Calculated properties

Calculations on monoclinic Ga2InP3 (Cm) ((11-20) biaxial strain ε = -3.6% (a {110} plane of the underlying cubic structure)) with PBE yield a theoretical largest E_g near the Fermi energy of 0.786 eV and a theoretical energy of the lowest unoccupied state relative to the highest occupied state of 0.786 eV.
Calculations on NaMgBO3 (C2/c) with PBEsol yield a theoretical largest E_g near the Fermi energy of 3.700 eV and a theoretical energy of the lowest unoccupied state relative to the highest occupied state of 3.700 eV.
With PBE+D4, we obtain for trigonal HgCd2S3 (P3m1) a theoretical largest E_g near the Fermi energy of 0.393 eV and a theoretical energy of the lowest unoccupied state relative to the highest occupied state of 0.393 eV.
When Cu2O (Pn-3m) is measured, the band gap is 2.1 eV (298 K). With LDA, we obtain for cuprite red copper oxide a theoretical largest E_g near the Fermi energy of 0.442 eV and a theoretical energy of the lowest unoccupied state relative to the highest occupied state of 0.442 eV.
With PBEsol, we obtain for B substituting for Si (site 3 of 3) in SnSi6Ge7 (C2) (8.33% B) a theoretical largest E_g near the Fermi energy of 0.373 eV and a theoretical energy of the lowest unoccupied state relative to the highest occupied state of 0.000 eV.
As measured, undoped Se (hexagonal selenium, P3121) has a band gap of 1.8 eV (quoted experimental value). With HSE06, we obtain for the neutral C interstitial in trigonal Se (elemental selenium) (P3_121) (supercell size: 27 atoms) a theoretical largest E_g near the Fermi energy of 0.515 eV and a theoretical energy of the lowest unoccupied state relative to the highest occupied state of 0.515 eV.
Experiment gives undoped GaP0.5As0.5 (alloy, F-43m) a band gap of 2.05 eV. With LDA, we obtain for a Hg-on-Ga substitution in CuAu-ordered Ga2PAs (P-4m2) (12.5% Hg doping) a theoretical largest E_g near the Fermi energy of 0.360 eV and a theoretical energy of the lowest unoccupied state relative to the highest occupied state of 0.000 eV.
Experimentally, undoped ZnS (zincblende, F-43m) has a band gap of 3.7 eV (300 K). With PBE, we obtain for a neutral Zn-site vacancy in tetragonal ZnS (zinc monosulfide) (I-4m2) ((001)-oriented, in-plane biaxial strain of -1.5%, supercell size 32 atoms) (remark: doubtful: the moment doesn't fit the electron count, so bands are partly filled on this k-mesh) a theoretical largest E_g near the Fermi energy of 2.053 eV and a theoretical energy of the lowest unoccupied state relative to the highest occupied state of 0.000 eV.